| compound | space group | method | remark | calculated band gap [eV] | lab value |
|---|---|---|---|---|---|
| magnesium cadmium zinc telluride (MgCdZn2Te4) | I-4 | hybrid DFT (HSE06) | - | 2.29 | - |
| calcium magnesium zinc telluride (CaMg8Zn3Te12) | P1 | DD-r²SCANH with spin-orbit coupling | - | 3.32 | - |
| CaZn(CO3)2 | R-3 | hybrid DFT (HSE06) | - | 6.18 | - |
| lithium yttrium sulfide (Li5YS4) | Immm | hybrid DFT (HSE06) | - | 3.40 | - |
| strontium mercury sulfide (SrHgS2) | C2/m | HSEsol | - | 3.09 | - |
| BiScSe3 | P21/m | hybrid DFT (HSE06) | - | 1.53 | - |
| RaTiO3 | R3m | DD-RSH-CAM with spin-orbit coupling | - | 5.28 | - |
| cubic AlSb | - | DD-RSH-CAM with spin-orbit coupling | - | 1.59 | band gap 1.58 eV (zincblende, 300 K) |
| matlockite-type PbBrF | - | hybrid DFT (HSE06) | - | 3.50 | - |
| Ba5In4Te4S7 | Imm2 | hybrid DFT (HSE06) | - | 2.04 | band gap 2.13 eV (optical absorption edge) |
| h-BN | P6_3/mmc | hybrid DFT (HSE06) | - | 5.52 | band gap 5.9 eV (h-BN, approximate) |
| strontium calcium zinc antimonide (Sr8Ca15ZnSb16) | Cm | HSEsol | - | 1.54 | - |
| glaserite-type K3Na(SeO4)2 | P-3m1 | hybrid DFT (HSE06) | - | 6.02 | - |
| strontium gallium sulfide (SrGa2S4) | Cccm | hybrid DFT (HSE06) | - | 3.86 | SrGa2S4 (orthorhombic, Fddd): band gap 4.4 eV |
| Bi4Sb2Se9 | P-3m1 | r²SCAN+rVV10 | without spin-orbit coupling | 0.38 | - |
| Zr8Ge7OsO32 | C2 | PBE0 | - | 2.99 | - |
| Hg11SrCs12Sb12Se36 | Cm | hybrid DFT (HSE06) | - | 1.95 | - |
| Mg7Hg8ZnO16 | C2/m | r²SCANh | - | 2.97 | - |
| Ba3Ge2S7 | P2_1/c | an optimally tuned hybrid with spin-orbit coupling | - | 4.24 | - |
| tetragonal InTlSe2 | - | hybrid DFT (HSE06) | - | 1.11 | band gap 1.1 eV |
| scandium zirconium nitride (ScZr2N3) | C2/m | DFT (r2SCAN) | - | 0.00 | - |
| mercury zinc telluride (HgZn2Te3) | Cmc2_1 | r²SCAN+rVV10 | - | 1.00 | - |
| Sn3GeO8 | Immm | hybrid DFT (HSE06) | - | 2.97 | - |
| silver tantalum selenide (Ag3TaSe4) | P-43m | DD-RSH-CAM with spin-orbit coupling | - | 3.21 | - |